DFT results

crystal  symmetry  case  functional  remark  result  experiment
Mg/O co-substituted wurtzite GaN (8.33% of cation sites Mg, 8.33% of anion sites O)  -  fully relaxed Ga$_{44}$Mg$_4$N$_{44}$O$_4$ supercell, one special quasi-random structure  r2SCAN+rVV10  not checked against measurements  unit-cell edge length a 3.188 Å; lattice constant c 5.179 Å  -
wurtzite AlN with Y on 16.7% of the cation sites  -  (0001) film at +2% biaxial strain, one quasi-random Al40Y8N48 cell  DFT (PBEsol)  not checked against measurements  unit-cell edge length a 3.295 Å; lattice constant c 4.981 Å  -
polar orthorhombic (Pca21) Hf$_{0.5}$Zr$_{0.5}$O$_2$ with Ce on 25% of the cation sites  -  fully relaxed Hf$_{12}$Zr$_{12}$Ce$_8$O$_{64}$ supercell, one special quasi-random structure  DFT (PBEsol)  -  unit-cell edge length a 5.301 Å; lattice constant b 5.149 Å; lattice constant c 5.170 Å  -
polar orthorhombic Hf$_{0.5}$Zr$_{0.5}$O$_2$ (space group 29) with cation-site Ba at 3.12% and compensating O vacancies on 1.56% of the O sublattice  -  (001) epitaxial film, -1% biaxial strain, alloy modeled by one Zr$_{16}$Hf$_{15}$BaO$_{63}$ SQS  DFT-LDA  not checked against measurements  unit-cell edge length a 5.165 Å; lattice constant b 4.949 Å; lattice constant c 5.076 Å  -
rock-salt MgO with 1 Be for Mg in 16 formula units  -  (111) film clamped to the lattice of NbN, space group Cm, pseudocubic axes a ≤ b ≤ c  r2SCAN+rVV10  not checked against measurements  unit-cell edge length a 4.300 Å; lattice parameter b 4.312 Å; lattice parameter c 4.312 Å; unit-cell volume per formula unit (V/Z) 19.91 Å^3; largest absolute difference between a cell angle and 90° 2.9 degrees  -
wurtzite GaN with Ca on 8.33% of the cation sites and Ti on 8.33% of the cation sites  -  (0001) film at -2% biaxial strain, one quasi-random Ga40Ca4Ti4N48 cell  r2SCAN meta-GGA  not checked against measurements  unit-cell edge length a 3.181 Å; lattice constant c 5.288 Å  -
wurtzite AlN with In on 12.5% of the cation sites and Y on 12.5% of the cation sites  -  stress-free, one quasi-random Al36In6Y6N48 cell  r2SCAN+rVV10  not checked against measurements  unit-cell edge length a 3.243 Å; lattice constant c 5.146 Å  -
cubic zinc-blende GaN with 4.17% of the cations substituted by Nd  -  fully relaxed Ga$_{46}$Nd$_2$N$_{48}$ supercell, one special quasi-random structure  DFT-LDA  not checked against measurements  unit-cell edge length a 4.495 Å  -
CaCdGe  #189  -  r2SCAN meta-GGA  -  lattice parameter along the a axis 7.309 Å; lattice parameter c 4.469 Å  a = 7.306, c = 4.479 Å (hexagonal P-62m, powder XRD)
ZrMo$_2$ Laves phase  -  -  DFT (PBEsol)  -  lattice parameter along the a axis 7.532 Å  a = 7.58 Å (C15)
zinc blende AlN with Lu on 4.17% of the cation sites  -  stress-free, one quasi-random Al46Lu2N48 cell  DFT-LDA  not checked against measurements  unit-cell edge length a 4.371 Å  -
In/Ta co-substituted Pca2₁ Hf$_{0.5}$Zr$_{0.5}$O$_2$ (In on 12.5% of cation sites, Ta on 12.5% of cation sites)  -  fully relaxed Hf$_{12}$Zr$_{12}$In$_4$Ta$_4$O$_{64}$ supercell, one special quasi-random structure  HSE06 hybrid DFT  not checked against measurements  unit-cell edge length a 5.268 Å; lattice constant b 5.030 Å; lattice constant c 5.073 Å  -